DFT results

ZrHf3Si4 (Pmm2)
functional: DFT-PBEsol
E_f: -0.56 eV atom⁻¹

SnGeO4 (Cmmm), +3% uniaxial strain along [001]
functional: DFT-PBE
V/N: 11.6 Å^3/atom

PtPd2NiSi4 (Pm)
functional: SevenNet-l3i5 (machine-learned potential)
compression modulus: 151 GPa

Au4V2O7 (P-3m1)
functional: DFT-PBE
theoretical density: 8.892 g/cm³
mean nearest-neighbour (NN) spacing: 1.980 Å
a-axis length: 5.507 Å
lattice parameter c: 7.122 Å
mean first-shell distance ⟨R⟩ for the Au site: 2.709 Å

PdNi3 (Pmmm)
functional: DFT-PBE
V/N: 12.1 Å^3/atom

ordered Sn0.5Ge0.5Te (P4/mmm)
functional: PET-OMAD-S (machine-learned potential)
E_f: -0.17 eV atom⁻¹

theta-CuGa2 (P4/mmm), +1.5% biaxial strain in the (001) plane
functional: PET-OMat-S (machine-learned potential)
V/N: 16.1 Å^3/atom
expt.: unstrained CuGa2 (P4/mmm): volume 15.59 Å³/atom (diffraction)

Ti2NbN3 (I4/mmm), (001)-plane biaxial strain: -1.2%
functional: PET-MAD-S 1.6 (machine-learned potential)
ΔE vs. the undeformed cell: 5.937 meV per atom
⟨σ∥⟩ (tension positive): -8.204 GPa

HfZr2TiO8 (C222), uniaxial strain ε = -1.6% along [001]
functional: DFT (r2SCAN)
remark: without LO-TO splitting
highest Γ-point phonon frequency: 826 cm-1

BeHg3O4 (I-42m)
functional: WC
remark: doubtful
density of electronic states g(E) within roughly 0.2 eV on either side of the Fermi level: 0.070 states/eV per atom

AlBSb2 (P3m1)
functional: SevenNet-l3i5 (machine-learned potential)
V/N: 24.2 Å^3/atom

VSnSe4 (P-3m1), -1.5% uniaxial strain along [11-20]
functional: PBE+D3(BJ)
a-axis length: 3.647 Å
lattice parameter c: 11.71 Å
theoretical density: 6.037 g/cm³
mean nearest-neighbour (NN) spacing: 2.604 Å
d_min(Sn–first shell): 2.673 Å
maximum first-shell Sn–neighbour separation r_max: 2.682 Å

YbTiWO6 (P4mm)
functional: PET-OMat-S (machine-learned potential)
V/N: 13.1 Å^3/atom

ordered Hf0.5Ti0.5O2 (R-3m)
functional: SevenNet-l3i5 (machine-learned potential)
V/N: 10.1 Å^3/atom

CaCu5-type SrCu5 (P6/mmm)
functional: DFT-PBEsol
V/N: 15.2 Å^3/atom
expt.: volume 16.21 Å³/atom (diffraction)

ordered Hf0.75Zr0.25O2 (Amm2), (001)-plane biaxial strain: -0.75%
functional: DFT-PBE
remark: doubtful
harmonic mean of the directional hole effective masses: 1.242 m_e

Li3CaMnN3 (R-3)
functional: DFT-PBE
a-axis length: 5.719 Å
lattice parameter c: 18.51 Å
theoretical density: 2.999 g/cm³
mean nearest-neighbour (NN) spacing: 1.949 Å
expt.: a = 5.744, c = 18.56 Å (single crystal, 295 K, single-crystal X-ray diffraction)

ZrSi2O6 (C222), (001) biaxial strain, ε∥ = +2.4%, ε⊥ = 0
functional: HSE06@PBE
computed band gap: 6.64 eV

ordered Ta0.5Nb0.5N (P-6)
functional: DFT (r2SCAN)
remark: doubtful: it includes the strain energy of another functional's geometry
E_f: -1.37 eV atom⁻¹

Heusler TiAlRu2 (Fm-3m)
functional: DFT-PBEsol
wavenumber of the lowest-lying optical phonon at the Brillouin zone centre (negative if imaginary): 190.4 cm-1

Ge2ZrSiO6 (Pmm2)
functional: mBJ
electron effective mass: 0.45 m_e

Al2GaAs3 (I-4m2), (110)-plane biaxial strain: +3%
functional: SCAN
harmonic mean of the directional hole effective masses: 0.181 m_e
ΔE vs. the undeformed cell: 15.02 meV per atom
⟨σ∥⟩ (tension positive): 3.350 GPa

SnHfSiO6 (P2), uniaxial strain ε = -1.5% along [010]
functional: HSE06@PBE
computed band gap: 5.38 eV

ordered W0.5Mo0.5S2, ultrathin sheet, isotropic in-plane strain of +0.5%
functional: MACE-MPA-0+D3(BJ) (machine-learned potential)
ΔE vs. the undeformed cell: 0.882 meV per atom
average in-plane stress σ2D (+ tensile, − compressive): 0.964 N/m

P2Se (I41/amd)
functional: PET-OMAD-S (machine-learned potential)
Hill-averaged shear modulus GH: 60.36 GPa
Young's modulus (Voigt–Reuss–Hill average): 147.4 GPa
elastic stiffness c11: 142.5 GPa
elastic stiffness c12: 28.63 GPa
elastic stiffness c13: 62.80 GPa
elastic stiffness c33: 242.4 GPa

Sr2TiNbO6 (P4/mmm), (001)-plane biaxial strain: -1.5%
functional: DFT-PBE
V/N: 12.6 Å^3/atom

rock-salt hafnium carbide, (001)-plane biaxial strain: +2%
functional: RPBE
remark: without LO-TO splitting
highest Γ-point phonon frequency: 449 cm-1

ordered MoSe1.5Te0.5 (P3m1), (0001)-plane biaxial strain: -2%
functional: PET-OMAD-S+D3(BJ) (machine-learned potential)
ΔE vs. the undeformed cell: 10.34 meV per atom
⟨σ∥⟩ (tension positive): -4.458 GPa

CrGe9O20 (C2/m)
functional: PBE+U
total magnetic moment per atom: 0.07 μB/atom

ordered Sc0.5Ga0.5N (R-3m)
functional: PW91
remark: doubtful: it includes the strain energy of another functional's geometry
energy relative to the ordered P-3m1 structure: 8.738 meV per atom

MgCdSnO3 (P3m1)
functional: hybrid DFT (HSE06)
computed band gap: 0.86 eV

NiS (nickel(II) sulfide) (Fm-3m), (001) biaxial strain, ε∥ = +1%, ε⊥ = 0
functional: DFT-PBEsol
D(EF): 0.668 states/eV per atom
average band velocity magnitude at EF: 6.826 10⁵ m/s
ΔE vs. the undeformed cell: 2.563 meV per atom
⟨σ∥⟩ (tension positive): 3.621 GPa